First-principles data

tetragonal Y3Rh2Pt (space group P4/mmm), with the lattice vectors of Sc3Rh2Pt; r²SCAN (remark: doubtful); density of states within about 0.2 eV of the Fermi level: 0.368 states/eV per atom
tetragonal V4FeIr5 (space group P4/mmm); PBEsol; density of states within about 0.2 eV of the Fermi level: 1.127 states/eV per atom; spin polarisation near the Fermi level: 3.45 %; largest spin moment on one atom: 2.261 μB; magnetocrystalline anisotropy (positive for an easy axis): -0.173 meV/atom; magnetocrystalline anisotropy per volume (positive for an easy axis): -2.085 MJ/m³; orbital moment of the most magnetic element: 0.048 μB
rhombohedral TaPd2Au (space group R-3m); OFR2; density of states within about 0.2 eV of the Fermi level: 0.654 states/eV per atom; mean Fermi velocity: 5.592 10⁵ m/s
CuRhAl4 (space group Cmmm); r²SCAN; density of states within about 0.2 eV of the Fermi level: 0.116 states/eV per atom
trigonal SnGe4Pb (space group P3m1); SCAN; density of states within about 0.2 eV of the Fermi level: 0.115 states/eV per atom
trigonal Pb7Bi2 (space group P-31m), under biaxial strain of -1.6% in the (0001) plane; LDA (remark: doubtful: the k-mesh, or the interpolation on it, may be too coarse); density of states within about 0.2 eV of the Fermi level: 0.610 states/eV per atom; energy relative to the unstrained cell: 2.900 meV/atom; mean in-plane stress, positive in tension: -1.181 GPa
Ti3Cu4 (space group I4/mmm), +2.4% biaxial strain in the (001) plane; PBEsol; density of states within about 0.2 eV of the Fermi level: 0.544 states/eV per atom; spin polarisation near the Fermi level: 3.95 %; largest spin moment on one atom: 0.211 μB; energy relative to the unstrained cell: 9.708 meV/atom [experiment: unstrained Ti3Cu4 (I4/mmm): ordered moment 0.17 μB (single crystal, for Ti, 5 K, single-crystal neutron diffraction)]
rhombohedral CdCr2VO6 (space group R3); mTASK (remark: doubtful: the run may have ended in a false, metastable or unconverged electronic or spin state); density of states within about 0.2 eV of the Fermi level: 0.392 states/eV per atom; spin polarisation near the Fermi level: 100 %
B2 RhHf; TM; density of states within about 0.2 eV of the Fermi level: 0.915 states/eV per atom; mean Fermi velocity: 5.552 10⁵ m/s
monoclinic Zr4PSe5 (space group C2/m), under biaxial strain of +2.4% in the (001) plane; LDA; density of states within about 0.2 eV of the Fermi level: 0.390 states/eV per atom
monoclinic ordered Rb0.5Li0.5O3 (space group C2/m); r²SCAN; density of states within about 0.2 eV of the Fermi level: 1.387 states/eV per atom
monoclinic Sr2ZrIrO6 (space group C2/m), at 6 GPa; LDA; density of states within about 0.2 eV of the Fermi level: 0.537 states/eV per atom; largest spin moment on one atom: 0.001 μB
Ga2B3NSb4 (space group R3m); revTPSS; density of states within about 0.2 eV of the Fermi level: 0.282 states/eV per atom
cubic Fe2MnNi (space group Fm-3m); MS-PBEl; density of states within about 0.2 eV of the Fermi level: 1.166 states/eV per atom; mean Fermi velocity: 1.777 10⁵ m/s; spin polarisation near the Fermi level: -7.44 %; largest spin moment on one atom: 2.748 μB
hexagonal Mn4NiC2As (space group P-6m2), under biaxial strain of +0.8% in the (11-20) plane; PBEsol; density of states within about 0.2 eV of the Fermi level: 0.735 states/eV per atom; spin polarisation near the Fermi level: -11.46 %; largest spin moment on one atom: 2.070 μB; energy relative to the unstrained cell: 1.359 meV/atom; mean in-plane stress, positive in tension: 2.650 GPa
orthorhombic Ni4Ru3Al (space group Pmmm), under biaxial strain of +0.75% in the (001) plane; PBEsol; density of states within about 0.2 eV of the Fermi level: 1.177 states/eV per atom; energy relative to the unstrained cell: 1.292 meV/atom; mean in-plane stress, positive in tension: 2.277 GPa
Y2OsPt3Si4 (space group P-4m2); PBEsol; density of states within about 0.2 eV of the Fermi level: 0.322 states/eV per atom; shear modulus (Hill average): 76.61 GPa; Young's modulus (Hill average): 201.5 GPa; elastic constant C11: 282.5 GPa; elastic constant C12: 124.8 GPa; elastic constant C13: 138.2 GPa
rhombohedral Nb4W2CoPt (space group R-3m); r²SCAN; density of states within about 0.2 eV of the Fermi level: 0.823 states/eV per atom; spin polarisation near the Fermi level: -6.27 %; largest spin moment on one atom: 1.722 μB
orthorhombic CuPtO3 (space group Cmmm); r²SCAN; density of states within about 0.2 eV of the Fermi level: 0.512 states/eV per atom
Y3SiN (space group Pm-3m), on the lattice of Y3GeN; LDA; density of states within about 0.2 eV of the Fermi level: 0.555 states/eV per atom
tetragonal V2WAl (space group P42/mmc); PBEsol; density of states within about 0.2 eV of the Fermi level: 1.138 states/eV per atom
cubic Rh7Ag (space group Fm-3m); MS-PBEl; density of states within about 0.2 eV of the Fermi level: 1.440 states/eV per atom
Pd5Ni (space group P-62m); HSE06 (remark: doubtful: the run may have ended in a false, metastable or unconverged electronic or spin state); density of states within about 0.2 eV of the Fermi level: 0.597 states/eV per atom; spin polarisation near the Fermi level: -66.42 %
orthorhombic Zr2B3 (space group Cmcm); r²SCAN; density of states within about 0.2 eV of the Fermi level: 0.356 states/eV per atom
Co4Ga3Al (space group R-3m), at 4.5 GPa; HSEsol; density of states within about 0.2 eV of the Fermi level: 0.239 states/eV per atom
orthorhombic Hf2ZrMoN2 (space group Amm2), with the lattice vectors of Hf2TiMoN2; PBEsol; density of states within about 0.2 eV of the Fermi level: 0.475 states/eV per atom
PtGe (space group P63/mmc); WC; density of states within about 0.2 eV of the Fermi level: 0.440 states/eV per atom; mean Fermi velocity: 8.421 10⁵ m/s
tetragonal YCo2P2 (space group I4/mmm); PBEsol+SOC; density of states within about 0.2 eV of the Fermi level: 0.492 states/eV per atom; largest spin moment on one atom: 0.577 μB; largest orbital moment on one atom, in size: 0.030 μB
monoclinic PdAgCu3 (space group C2/c); r²SCAN; density of states within about 0.2 eV of the Fermi level: 0.289 states/eV per atom
monoclinic Y2Re2CSi2 (space group C2/m), at 9 GPa; vdW-DF3-opt2; density of states within about 0.2 eV of the Fermi level: 0.526 states/eV per atom
trigonal W2ZrS2Se4 (space group P3m1); LDA; density of states within about 0.2 eV of the Fermi level: 0.176 states/eV per atom
monoclinic La3Au2Pb4 (space group C2/m); HSEsol; density of states within about 0.2 eV of the Fermi level: 0.386 states/eV per atom